Computed values

ZrNbMo [Imma], W substituting for Mo, 25% W by r²SCAN → cell parameter a 5.369 Å, unit-cell parameter b 5.577 Å, unit cell dimension c 7.697 Å, ⟨d⟩ from the doped site to its 6 NNs 2.725 Å, relative change in volume per atom 0.167 %
LaIrGe2 [Cmcm], (001) surface, 4.4 Å film by HSE → WF 3.89 eV
Au1 Ca1 In1 Mg1 (0 1 0) surface [Cmc2<sub>1</sub>, no. 36], film thickness 10.4 Å by r²SCAN → specific surface energy 0.76 J/m2
Cu1 Ge1 O3 [C2/m, no. 12] by rVV10 (remark: not the ground state; without LO-TO splitting) → highest-frequency Γ mode without LO–TO splitting 730 1/cm [expt.: Cu1 Ge1 O3 (orthorhombic, non-dimerized, Pmma): highest zone-centre phonon 890.9 cm⁻¹ (single crystal, inelastic neutron scattering)]
Pb6S2Se3Te [P-3m1], neutral Se vacancy (site 2 of 2), 36-atom cell by HISS → calculated widest DOS gap near the Fermi level E<sub>F</sub> 0.543 eV, calculated occupied-unoccupied gap 0.543 eV
TaCo3 [I4/mmm] by GGA-PBEsol → formation energy -0.18 eV per atom
Al2 Co3 Mo1 [P4/mmm, no. 123], indium-on-aluminum substitution (In<sub>Al</sub>), In doping level: 12.5% by r²SCAN → N(E) within ~0.4 eV of E<sub>F</sub> 0.555 states/eV per atom
Al2 O3 [Pm, no. 6], nitrogen-on-oxygen substitution (N<sub>O</sub>) (site 8 of 9), site fraction 1/18 by MS-PBEl → net magnetic moment of the simulation cell (spin only) 1 μ_B, largest atomic spin magnetic moment 0.551 μ_B
Zr5Sc3Si [Fmm2] by r²SCAN → mean atomic volume 21.9 A^3/atom
Nb1 S6 Se4 Sn4 [P3m1, no. 156] by BEEF-vdW → N(E) within ~0.4 eV of E<sub>F</sub> 0.191 states/eV per atom
Ag2 Be1 S4 Sn1 (1 0 0) surface [I-42m, no. 121], film thickness 7.9 Å by mBEEF → IP 5.66 eV
In3 Ni1 (1 0 0) surface [P4<sub>2</sub>/mnm, no. 136], film thickness 13.5 Å by GAM → N(E) within ~0.2 eV of E<sub>F</sub> 0.519 states/eV per atom
Al2 In1 P1 Sb2 (11-20) surface [P3m1, no. 156], film thickness 8.5 Å by HSE → electron affinity (EA) 3.88 eV
Ge1 Ta2 (1 0 1) surface [I4/mcm, no. 140], film thickness 4.0 Å by GGA-PBEsol → N(E) within ~0.2 eV of E<sub>F</sub> 0.823 states/eV per atom
Nb2 Si1 (1 0 1) surface [I4/mcm, no. 140], film thickness 7.8 Å by DFT-LDA → WF 4.19 eV
Cd3 Hg6 S2 Te8 Zn1 [Cm, no. 8] by PET-OMat-S (machine-learned potential) → mean atomic volume 33.8 A^3/atom
Al2 Mo1 Ru3 (1 1 0) surface [P4/mmm, no. 123], film thickness 8.4 Å by DFT-LDA (remark: doubtful: it includes the strain energy of another functional's geometry) → specific surface energy 2.91 J/m2
Hf2 Nb1 S3 Te3 [P3m1, no. 156], neutral interstitial hafnium (Hf<sub>i</sub>), 36 atoms per supercell, pure elements as reference by DFT-LDA (remark: doubtful: it includes the strain energy of another functional's geometry) → formation energy E<sub>f</sub> -2.04 eV
Cr2 Pd1 Te6 [P-31m, no. 162] by vdW-DF-C09 → N(E) within ~0.2 eV of E<sub>F</sub> 0.427 states/eV per atom, spin polarisation in the vicinity of the Fermi level 28.16 %, largest atomic spin magnetic moment 2.772 μ_B
Mn2 Zn5 [C2/c, no. 15] by r²SCAN (remark: not the ground state) → mean atomic volume 14.2 A^3/atom
As4 La1 Y3 [Cmmm, no. 65], neutral interstitial arsenic (As<sub>i</sub>), 48 atoms per supercell by r²SCAN → maximum host-atom displacement Δr<sub>max</sub> 0.457 Å
Ca2RuAgO6 [R3] by DFT-LDA → largest atomic spin magnetic moment 0.770 μ_B
Mo8Cr [I4/mmm], (110) surface, 13.1 Å film by HSE → WF 4.72 eV
Mg1 N2 Ta1 (1 0 1) surface [I4<sub>1</sub>/amd, no. 141], film thickness 3.8 Å by GGA-PBEsol → calculated band gap 0.00 eV